Simulation summary

Compound & Space group & Case & lab value & Method & Remark & Result \\
\hline
In2NP & #160 & C at the N position, substituted fraction x = 1/7 & - & PET-MAD-S 1.6 (machine-learned potential) & - & substitutional energy 1.95 eV \\
C11b CuHf2 & - & neutral antisite Hf on the Cu sublattice, Hf-rich environment, 27 atoms per supercell & - & MACE-MPA-0 (machine-learned potential) & - & E_f 1.21 eV \\
WTaS4 & #8 & 2D sheet, 1L & - & LDA & - & work function Φ 5.96 eV \\
TiTe2 & R3m & - & - & r²SCAN & doubtful & DOS near EF (about ±0.2 eV) 0.338 states/eV per atom \\
NiCoHfSi2 & #119 & - & - & PBEsol & - & atomic volume 13.1 Å3/atom \\
(001) ordered Hf0.5Zr0.5O2 surface & #14 & film thickness 5.4 Å & - & PBEsol & doubtful: it includes the strain energy of another functional's geometry & specific surface energy 1.33 J m-2 \\
(100) TaSiAs surface & #129 & film thickness 3.5 Å & - & LDA & doubtful: it includes the strain energy of another functional's geometry & specific surface energy 1.93 J m-2 \\
FeCl2 & R-3m & sheet, 3 layers & - & rev-vdW-DF2 & - & cleavage energy Ecl 0.24 J m-2 \\
CdCl2 & R-3m & sheet, 2 layers & bulk CdCl2 (R-3m): band gap 6.4 eV (single crystal, near-normal-incidence reflectance) & LDA (VWN) & - & calculated Eg 3.45 eV \\
(110) Cu2AuTi surface & #123 & film thickness 8.9 Å & - & BLYP & - & DOS near EF (about ±0.2 eV) 0.859 states/eV per atom; spin polarization near EF 16.98 %; maximum atom-resolved spin moment 0.434 μ_B \\
(001) B32 sodium thallide surface & - & film thickness 13.4 Å & - & r2SCAN+SOC & doubtful: it includes the strain energy of another functional's geometry & specific surface energy 0.45 J m-2 \\
(110) zinc-blende aluminum phosphide surface & #216 & film thickness 5.8 Å & - & PET-OMat-S (machine-learned potential) & - & specific surface energy 0.93 J m-2 \\
(11-20) wurtzite indium antimonide surface & #186 & film thickness 6.9 Å & InSb (F-43m): ionisation energy 4.77 eV (photothreshold) & LDA & - & VBM depth below vacuum 5.07 eV \\
PtCrTe2 & #164 & - & - & PBEsol & without LO-TO splitting & highest Γ-point phonon frequency 208 cm-1 \\
InGaNAs & Pmm2 & Si substituting for As, under -2% of biaxial strain in the (100) plane (on the ordered crystal's own axes), 12.5% Si & - & PBEsol & - & DOS near EF (about ±0.4 eV) 0.181 states/eV per atom \\
Al3Ga2YN6 & #8 & neutral antisite Ga on the Al sublattice (site 1 of 3), 36-site supercell & - & PBE0@PBE & - & calculated largest Eg near the Fermi energy 4.195 eV; calculated E_LUMO − E_HOMO 4.195 eV \\
YAl2 & Fd-3m & neutral Y-on-Al antisite, 24-atom cell & - & LDA & - & DOS near EF (about ±0.4 eV) 0.584 states/eV per atom \\
1T-hafnium disulfide & - & - & band gap 2.0 eV (indirect) & HSE03 & - & calculated Eg 1.46 eV \\
(11-20) SnSi2Ge3 surface & #156 & H-passivated thin film, t = 8.1 Å & - & PBEsol & - & calculated Eg 1.10 eV \\
ordered Sn0.5Ge0.5C & #8 & - & - & PBEsol & - & atomic volume 13.8 Å3/atom \\
tungsten mononitride (WN) & #186 & (10-10)-oriented surface, film thickness 7.6 Å & WN (phase not stated): work function 5 eV & PBE & - & work function Φ 4.34 eV \\
Zr2Pt3S3Se7 & P3m1 & - & - & r2SCAN+rVV10 & - & DOS near EF (about ±0.4 eV) 0.113 states/eV per atom \\
InGaSe2 & P-3m1 & - & - & PBE+D3(BJ) & - & unit-cell parameter a 3.893 Å; lattice parameter c 16.41 Å; theoretical density 5.280 g/cc; nearest-neighbor distance averaged over all atoms 2.571 Å; mean layer spacing 8.205 Å \\
(111) Cu3Au-type Ni3Pt surface & - & film thickness 8.4 Å & - & r²SCAN & doubtful: it includes the strain energy of another functional's geometry & specific surface energy 1.88 J m-2 \\
Al6As4SbP & C222 & Te substituting for As (site 2 of 2), 6.25% Te & - & PBEsol & - & calculated largest Eg near the Fermi energy 1.035 eV; calculated E_LUMO − E_HOMO 0.000 eV \\
bulk Janus 3R-MoSSe & - & 2D sheet, 1L & - & HSEsol & doubtful & VBM depth below vacuum 6.45 eV \\
yttrium niobate (YNbO4) & #4 & Hf at the Y position, substituted fraction x = 1/4 & - & PBEsol & doubtful: the moment doesn't fit the electron count, so bands are partly filled on this k-mesh & total spin moment per cell 0.583 μ_B; maximum atom-resolved spin moment 0.072 μ_B \\
(001) Pt2Mo-type Ni2V surface & #71 & film thickness 3.7 Å & - & PBEsol & - & work function Φ 4.55 eV \\
(11-20) wurtzite silicon carbide surface & - & H-passivated thin film, t = 9.2 Å & - & PBEsol & - & VBM depth below vacuum 5.08 eV \\
TaNbSe3 & P21/m & - & - & PBE & - & calculated Eg 0.00 eV \\
IrTi3Si4 & #6 & - & - & r²SCAN & - & DOS near EF (about ±0.4 eV) 0.504 states/eV per atom \\
Ga4AlAs5 & Cm & (010) surface, 6.1 Å film & - & vdW-DF & doubtful: it includes the strain energy of another functional's geometry & specific surface energy 0.66 J m-2 \\